Simulation summary

formula, space group, system, theory, calculated band-gap energy [eV], measured
ScCuS2, P3m1, -, GW (G0W0@PBEsol), 1.75, "band gap = 2.05 eV (powder, diffuse reflection spectroscopy)"
HfZrCN, P4/mmm, -, r²SCAN, 0.00, -
Mg₂Si, Fm-3m, +0.8% uniaxial strain parallel to [111], B3LYP, 1.18, unstrained Mg2Si (Fm-3m): band gap = 0.77 eV (extrapolated to 0 K)
Na2O, Fm-3m, at 15 GPa, GW (G0W0@PBEsol), 4.99, -
YGaN2, P3m1, on the lattice of YAlN2, GGA-PBEsol, 1.04, -
CdF₂, P4₂/mnm, -, HSE, 4.97, CdF2 (Fm-3m): band gap = 8.0 eV (approximate)
HfZrBSi, P4/mmm, same cell size and shape as HfZrCSi, r²SCAN, 0.00, -
ordered Mg₀.₅Zn₀.₅O, R3m, "(0001) biaxial strain, ε = +1.5%", HSE06@PBE, 3.42, "Mg0.5Zn0.5O (alloy, P63mc): band gap = 4.5 eV (film)"
zinc-blende BP, F-43m, -, GW (G0W0@PBE), 1.93, band gap = 2.0 eV (300 K)
hexagonal close-packed Zr, -, 1.5 GPa, GGA-PBE, 0.00, "Zr (P63/mmc) at ambient pressure: band gap = 0 eV (a metal, no gap)"
A15 Mo₃Si, Pm-3n, -, AM05, 0.00, "band gap = 0 eV (a metal, no gap)"
AgIn, P-3m1, -, r²SCAN, 0.00, -
zinc-blende GaAs, F-43m, -, WC, 0.35, "band gap = 1.42 eV (300 K, bulk)"
KSnAs, P6₃mc, -, LDA, 0.40, "band gap = 0.65 eV (powder, diffuse reflectance)"
L12 HfRh₃, -, "(001) biaxial strain, ε_∥ = -3.6%, ε_⊥ = 0", PBE+SOC, 0.00, "unstrained HfRh3 (Cu3Au type, Pm-3m): band gap = 0 eV (a metal, no gap)"
LiCuO₂, C2/m, -, HSE, 2.25, -